Simulation summary

We ran RPBE on cubic HfO$_2$ and found that its computed band gap E$_g$ is 4.1 eV. Experimentally, HfO2 (phase not stated) has a band gap of 5.65 eV (indirect).
When 2H-WSe$_2$ [P6$_3$/mmc] (biaxial ε$_∥$ = +1%, (0001) plane) is calculated with GW (G0W0 from LDA) (remark: doubtful), the computed band gap E$_g$ is 1.0 eV. In the lab, WSe2 (P63/mmc) shows a band gap of 1.2 eV (n-type).
When beta-Cu$_2$P$_2$O$_7$ (biaxial ε$_∥$ = -0.5%, (100) plane) is calculated with DFT-PBEsol (remark: not the ground state), the computed band gap E$_g$ is 0.0 eV.
We ran DFT-PBEsol on monoclinic MgZn$_3$O$_4$ [Pm] and found that its computed band gap E$_g$ is 1.2 eV. In experiments on Mg0.25Zn0.75O (alloy, wurtzite, P63mc), the band gap is 3.8 eV (film, 300 K, optical absorption).
We ran HSEsol on ScIn3O6 [P-3m1] and found that its computed band gap E$_g$ is 2.5 eV.
We ran DFT-HSE06 on chalcopyrite CuAlSe$_2$ and found that its computed band gap E$_g$ is 2.3 eV. In experiments on it, the band gap is 2.7 eV.
When orthorhombic CoPbH$_3$ [Cmcm] is calculated with DFT-r2SCAN, the computed band gap E$_g$ is 0.0 eV.
When Sr2PbO4-type Cd$_2$SnO$_4$ is calculated with PBE+D3(BJ), the computed band gap E$_g$ is 0.3 eV.
We ran PBE0 on orthorhombic BaSrTi$_2$O$_6$ [Amm2] and found that its computed band gap E$_g$ is 4.3 eV. Experiment gives Ba0.5Sr0.5TiO3 (alloy, Pm-3m) an optical gap of 3.2 eV (film, spin-coated at 8000 rpm on Si, annealed at 850 C, Tauc plot from reflectance).
When rhombohedral Li$_2$GeMoO$_6$ [R$\bar{3}$] is calculated with GW (G0W0 from PBE), the computed band gap E$_g$ is 3.6 eV.
When SnMgSe2 [P4mm] is calculated with HSE06@PBE, the computed band gap E$_g$ is 0.9 eV.
When trigonal Hf$_3$S$_4$Se$_2$ [P$\bar{3}$m1] (biaxial ε$_∥$ = -1%, (0001) plane) is calculated with rev-vdW-DF2 (remark: doubtful: so small a gap may close between the k-points), the computed band gap E$_g$ is 0.0 eV.
We ran r2SCAN+rVV10 on Nb2VRe [P2/m] (+2% uniaxial strain along [010], other dimensions held) and found that its computed band gap E$_g$ is 0.0 eV.
We ran PBE0 on PrOCl [P4/nmm] and found that its computed band gap E$_g$ is 5.1 eV.
When monoclinic ZnCd$_3$S$_4$ [Cm] (under uniaxial strain of +2% in the [001] direction) is calculated with HSE06@PBE, the computed band gap E$_g$ is 2.2 eV.
We ran DFT-r2SCAN on monoclinic MgH$_4$O$_2$Cl$_2$ [C2/m] (+2.25% shear, axes [001] and [010]) and found that its computed band gap E$_g$ is 6.0 eV.
We ran DFT-PBE on orthorhombic SiGeO$_4$ [Cmmm] and found that its computed band gap E$_g$ is 2.5 eV.
We ran HSE06@PBE on monoclinic Cd$_2$SnSiN$_4$ [Pc] (constrained to the Zn$_2$SnSiN$_4$ lattice) and found that its computed band gap E$_g$ is 2.3 eV.
When Ga4TeSe2S [P3m1] (P3m1 order with 25% unlike pairs) is calculated with PBE0@PBE, the computed band gap E$_g$ is 1.9 eV.
When HgZn5S6 [P3m1] is calculated with revPBE, the computed band gap E$_g$ is 0.9 eV.
When orthorhombic HfVN$_2$ [Pmmm] (biaxial ε$_∥$ = -2.25%, (001) plane) is calculated with DFT-PBE, the computed band gap E$_g$ is 0.0 eV.
We ran DFT-PBEsol on β-Zn2V2O7 [C2/m] and found that its computed band gap E$_g$ is 2.2 eV.
We ran DFT (LDA) on hexagonal Li$_2$TaNbAs$_2$Cl$_2$ [P$\bar{6}$m2] and found that its computed band gap E$_g$ is 0.0 eV.
We ran DFT-PBE on orthorhombic CoNi$_2$Cu$_3$ [Pmmm] (-3% [010] uniaxial strain, lateral dimensions fixed) and found that its computed band gap E$_g$ is 0.0 eV.